antiperovskite Mn3PdN (Pm-3m): calculated and measured properties

Volume. Calculations give 12.04 Å³/atom with PBE and 12.6 Å³/atom with r2SCAN. In the lab it is 12.60 Å³/atom (diffraction).